When AuSiP₂ (P4̄m2, no. 115) is calculated with r²SCAN, the resistivity ρ at 300 K is 49.2 μΩ·cm.
When YSeO (Cmce, no. 64) is calculated with HSE06, the theoretical band gap is 0.94 eV.
When BaIn₂TeSe₃ (C2, no. 5) (-1% biaxial strain in the (100) plane) is calculated with HISS+SOC, the theoretical band gap is 2.59 eV.
We ran HSE06 on NiGe (I4₁/amd, no. 141) and found that its theoretical band gap is 0.00 eV.
We ran r2SCAN+SOC on Ti₂HfRh₃ (P4/mmm, no. 123) and found that its D(E) averaged from about 0.2 eV below to about 0.2 eV above EF is 0.835 states/eV per atom.
We ran HISS on ordered In₀.₆Al₀.₄P₀.₄Sb₀.₆ (R3m, no. 160) and found that its theoretical band gap is 0.40 eV.
When CsBi₂F₇ (Cmmm, no. 65) (+1.5% uniaxial strain along [001], other dimensions held) is calculated with HSE06+BSE, the exciton binding energy (lowest direct state) is 0.981 eV, the energy of the first bright exciton is 3.824 eV and the 589 nm refractive index with excitonic contributions included is 1.893.
We ran GGA-PBEsol on BaCa₂SeO₆ (R3̄, no. 148) (-1% biaxial strain in the (0001) plane) (remark: without LO-TO splitting) and found that its highest optical phonon frequency at Γ is 687 1/cm.
We ran HSE06+BSE on Be₃ZnO₄ (I4̄2m, no. 121) and found that its 589 nm refractive index with excitonic contributions included is 1.815.
We ran HSE06 on ordered In₀.₄Al₀.₆As (I4̄m2, no. 119) (at 3 GPa) and found that its a-axis lattice constant is 4.078 angstrom, its unit-cell parameter c is 28.87 angstrom, its volumetric mass density is 4.740 g/cm3, its mean nearest-neighbour (NN) spacing is 2.470 angstrom, its d_min(As–first shell) is 2.440 angstrom and its d_max from As to its first coordination shell is 2.584 angstrom.
When Rh2CuSi2 (P4/mbm) is calculated with GGA-PBEsol, the elastic modulus C33 is 402.8 GPa, the elastic modulus C44 is 72.31 GPa, the VRH Poisson's ratio is 0.359, the longitudinal sound speed in the polycrystalline material is 6.082 km/s, the transverse acoustic velocity vT in polycrystalline form is 2.853 km/s and the elastic-constant Debye temperature TD is 407.1 K.
When CaPdF6 (Fm-3m) (+2% biaxial strain in the (111) plane) is calculated with HSE06, the theoretical Eg^dir is 4.312 eV.
When Ti₅Ir₄Al (P4/mmm, no. 123) is calculated with r²SCAN, the D(E) averaged from about 0.2 eV below to about 0.2 eV above EF is 0.964 states/eV per atom.
When β-HfNBr (R-3m) is calculated with rVV10, the theoretical Eg^dir is 2.387 eV.
We ran HSE06 on CuAu-ordered Ga₀.₅Al₀.₅N (at 12 GPa) and found that its theoretical band gap is 4.56 eV.
When ordered YSc₀.₅In₀.₅N₂ (P4/mmm, no. 123) (-0.5% biaxial strain in the (001) plane) is calculated with r²SCAN (remark: without LO-TO splitting), the highest optical phonon frequency at Γ is 499 1/cm.
When CuAgSe₄O₁₀ (P1̄, no. 2) is calculated with rVV10, the formation energy from the elements is -0.73 eV/atom.
We ran BEEF-vdW on LaRu2In2B (P4/mmm) and found that its D(E) averaged from about 0.2 eV below to about 0.2 eV above EF is 0.386 states/eV per atom.
We ran r²SCAN on Na₂PbCdCl₆ (R3, no. 146) (+1% uniaxial strain along [1-100]) and found that its mean strain normal to the load axis is -0.359 %.
We ran TM on monoclinic ZrO₂ (at 15 GPa) and found that its V/N is 10.6 Å³/atom. In experiments on ZrO2 (P21/c) at ambient pressure, the volume is 11.74 Å³/atom (diffraction).
We ran r2SCAN+rVV10 on CdPbSSe (P6̄m2, no. 187) and found that its volumetric mass density is 7.292 g/cm3, its mean nearest-neighbour (NN) spacing is 2.866 angstrom, its a-axis lattice constant is 4.029 angstrom, its unit-cell parameter c is 13.95 angstrom and its mean bond length between the Cd site and its 7 nearest neighbours is 2.851 angstrom.
We ran optB86b-vdW on Rh₂In₂Sn (P3̄m1, no. 164) (+1.5% biaxial strain in the (0001) plane) and found that its D(E) averaged from about 0.2 eV below to about 0.2 eV above EF is 0.491 states/eV per atom, its E_strain is 5.780 meV/atom and its average in-plane stress (σxx + σyy)/2 (tensile > 0) is 3.243 GPa.
We ran MEAM (force field) on Pt2Mo-type VNi2 (Immm) (+1.6% biaxial strain in the (010) plane) (remark: doubtful: it relaxed to a cell whose proportions differ from the given one's by over 8%) and found that its lowest optical-branch frequency at the BZ center (negative for an imaginary mode) is 195.6 1/cm.
When VO₂At (Cmcm, no. 63) (on the lattice of TaO2At) is calculated with GGA-PBEsol, the D(E) averaged from about 0.2 eV below to about 0.2 eV above EF is 0.457 states/eV per atom.